Simulation summary

At the DFT-PBEsol level, LaPdPtGe2 (lanthanum palladium platinum germanide) (F222) (atomic ordering with I-4m2 symmetry) shows a volume per atom of 19.0 Å3/atom.

According to HSE06+D3, As2 Ba1 F8 (C2/m) has a volume per atom of 15.5 Å3/atom.

According to SevenNet-0 (machine-learned potential), Pb6 S1 Se4 Te1 (P3m1) ((0001) biaxial strain, ε = +1.2%) has a volume per atom of 30.7 Å3/atom.

According to DFT-PBEsol, intermetallic BaZnIn (C2/m) has a volume per atom of 27.6 Å3/atom.

At the DFT-PBEsol level, C4 Co1 Li1 O4 (P-43m) (2 GPa) shows a volume per atom of 16.4 Å3/atom.

According to DFT-PBEsol, intermetallic Sc2AuGa3 (P3m1) has a volume per atom of 17.8 Å3/atom.

At the optB88-vdW level, intermetallic Mg4IrNiIn2 (P-6m2) shows a volume per atom of 19.3 Å3/atom.

According to DFT-PBEsol, Ca8Pd5AuZn2 (Fmm2) (Fmm2 order with 50% unlike pairs) has a volume per atom of 23.6 Å3/atom.

At the r2SCAN+D3(BJ) level, NbMoSe4 (niobium molybdenum selenide) (P-3m1) shows a volume per atom of 21.3 Å3/atom.

According to MS1, N8 Pb3 Si3 (P-6) ((0001) biaxial strain, ε = -0.8%) has a volume per atom of 13.7 Å3/atom.

According to DFT (LDA), intermetallic Pt7Al (Fm-3m) (2 GPa) has a volume per atom of 14.5 Å3/atom.

At the PET-OMat-S (machine-learned potential) level, ordered CaSe0.1S0.1Te0.8 (C222) (remark: doubtful: it relaxed to a cell whose proportions differ from the given one's by over 8%) shows a volume per atom of 39.3 Å3/atom.

At the PET-MAD-S 1.6 (machine-learned potential) level, B1 C3 Hf4 (Pm-3m) (+2.4% axial strain in the [111] direction) shows a volume per atom of 13.0 Å3/atom.

According to PET-OMat-S (machine-learned potential), intermetallic MnFe5Co2 (I4/mmm) has a volume per atom of 11.4 Å3/atom.

At the PET-OMat-S (machine-learned potential) level, CoNiAgSb4 (cobalt nickel silver antimonide) (C2/m) ((010) biaxial strain, ε = +0.5%) shows a volume per atom of 21.1 Å3/atom.

At the DFT-r2SCAN level, intermetallic RhNi7 (Fm-3m) ((001) biaxial strain, ε = -1.6%) shows a volume per atom of 10.9 Å3/atom.

According to DFT-HSE06, Ba2GaNbO6 (barium gallium niobium oxide) (Fm-3m) has a volume per atom of 13.0 Å3/atom.

According to vdW-DF2, Pb3Sn2Se5 (lead tin selenide) (I4/mmm) ((001) biaxial strain, ε = -0.5%) has a volume per atom of 32.0 Å3/atom.

At the N12 level, ScNbCoSi2 (C2/m) shows a volume per atom of 14.5 Å3/atom.

At the DFT-HSE06 level, vacancy-ordered double perovskite Rb2SeBr6 (Fm-3m) (+2.4% uniaxial strain along [111]) shows a volume per atom of 35.0 Å3/atom.

In experiments on Cr3Si (Pm-3n), the volume is 11.81 Å³/atom (diffraction). According to DFT-r2SCAN, trichromium silicide (Cr3Si) (Fm-3m) (remark: doubtful) has a volume per atom of 12.1 Å3/atom.

According to PET-MAD-S 1.6 (machine-learned potential), AlIn5Sb6 (aluminum indium antimonide) (P31m) has a volume per atom of 34.0 Å3/atom.

At the PET-OMat-S (machine-learned potential) level, F4 Ge1 Ni1 (C2/c) shows a volume per atom of 13.0 Å3/atom.

When unstrained Bi2Se3 (Pnma) is measured, the volume is 28.11 Å³/atom (diffraction). According to GFN1-xTB (tight binding), orthorhombic dibismuth triselenide ((001) biaxial strain, ε = -1.5%) (remark: doubtful: it relaxed to a cell whose proportions differ from the given one's by over 8%) has a volume per atom of 24.8 Å3/atom.